At the DFT (PBE) level, TaNbP2 (P-6m2) (remark: without LO-TO splitting) shows a top optical phonon of 393 cm-1.

According to GFN1-xTB (tight binding), zirconium diselenide (Fm3̄m, no. 225) has a volume of 23.2 Å³/atom.

At the MACE-MPA-0 (machine-learned potential) level, TiGaSb (Fdd2) shows a bulk modulus of 88 GPa.

According to MACE-MPA-0+D3(BJ) (machine-learned potential), rock-salt BaSe (Fm-3m) has a volume of 35.9 Å³/atom. Experiment gives it a volume of 35.94 Å³/atom (diffraction).

At the r2SCAN+rVV10 level, Ge₂SSe (Pmn2₁, no. 31) shows a lowest optical phonon at the zone centre (negative if imaginary) of 38.55 cm⁻¹.

According to GFN1-xTB (tight binding), platinum(II) sulfide (P4₂/mmc, no. 131) (remark: doubtful: it relaxed to a cell whose proportions differ from the given one's by over 8%) has a volume of 18.6 Å³/atom. In experiments on PtS (P42/mmc), the volume is 18.36 Å³/atom (diffraction).

According to MACE-MPA-0 (machine-learned potential), GdNiAl₃ (I4mm, no. 107) has a volume of 18.2 Å³/atom.

At the r2SCAN meta-GGA level, double perovskite cesium silver indium bromide shows an energy of formation of -1.49 eV/atom.

At the r2SCAN meta-GGA level, CsRbTiCl6 (F-43m) (remark: doubtful) shows a hole mass (harmonic mean over directions) of 2.189 m_e.

According to revPBE, TiVSi₄ (F222, no. 22) (under biaxial strain of -3.6% in the (100) plane, other dimensions fixed) has a calculated band gap of 0.00 eV.

According to DFT (PBE), Fe4SnSi3 (R3) (+1% uniaxial strain along [0001], other dimensions held) has a mean distance to the nearest neighbour of 2.349 Å, a shortest distance from Sn to its first shell of neighbours of 2.540 Å and a longest distance from Sn to its first shell of neighbours of 2.911 Å.

According to HSE06+D3(BJ), a sheet of BiAsN₂F₂ has a calculated band gap of 3.50 eV.

At the PET-OMAD-S (machine-learned potential) level, TaNbW2S8 (Cmmm) shows a lowest optical phonon at the zone centre (negative if imaginary) of 50.45 cm⁻¹.

According to DFT (PBEsol), V6Zn2CSe (P4/mmm) (on the lattice of Mn6Zn2CSe) has a density of states within about 0.2 eV of the Fermi level of 1.245 states/eV per atom, a spin polarisation near the Fermi level of 9.51 % and a largest spin moment on one atom of 0.322 μB.

According to MACE-MPA-0 (machine-learned potential), CdZn2SeTe2 (Cm) (on the lattice of CdZn2STe2) (remark: without LO-TO splitting) has a top optical phonon of 211 cm-1.

At the r2SCAN meta-GGA level, NbWMoSi₆ (Fmm2, no. 42) (+2.4% biaxial strain parallel to (001)) shows a lattice constant a of 4.678 Å, a lattice constant b of 8.116 Å, a lattice constant c of 13.60 Å, a density of 6.962 g/cm³, a mean distance to the nearest neighbour of 2.620 Å and a shortest distance from Nb to its first shell of neighbours of 2.643 Å.

According to SevenNet-l3i5 (machine-learned potential), CuGa5Se8 (F-43m) has a volume of 22.4 Å³/atom.

At the PET-OMat-S (machine-learned potential) level, Ge₃Si (P3m1, no. 156) (+0.75% biaxial strain parallel to (0001)) shows a lowest optical phonon at the zone centre (negative if imaginary) of 52.72 cm⁻¹.

At the PET-MAD-S 1.6 (machine-learned potential) level, Cu2In2SSe3 (C2) (+4.5% biaxial strain in the (100) plane) shows a volume of 24.2 Å³/atom.

According to DFT (PBEsol), lithium orthogermanate (P1̄, no. 2) (+2% biaxial strain parallel to (001)) has a longest distance from Ge to its first shell of neighbours of 1.795 Å and a strain normal to the (001) plane of -1.166 %.

According to DFT (PBEsol), Hf2NbVO8 (Cmm2) (-3% uniaxial strain along [100]) has a calculated band gap of 0.00 eV.

According to DFT (PBEsol), Mg₂TiGeO₆ (R3, no. 146) (+1.5% biaxial strain parallel to (0001)) has a mean electron mass of 1.31 m_e.

According to DFT (PBEsol), WNbCo₆ (P6̄m2, no. 187) has a volume of 11.3 Å³/atom.

According to DFT (PBEsol), CuAu-ordered InGaSb₂ (-1% biaxial strain parallel to (001)) has a lattice constant a of 4.418 Å, a lattice constant c of 6.398 Å, a density of 5.691 g/cm³, a mean distance to the nearest neighbour of 2.697 Å, a shortest distance from Sb to its first shell of neighbours of 2.665 Å and a longest distance from Sb to its first shell of neighbours of 2.793 Å.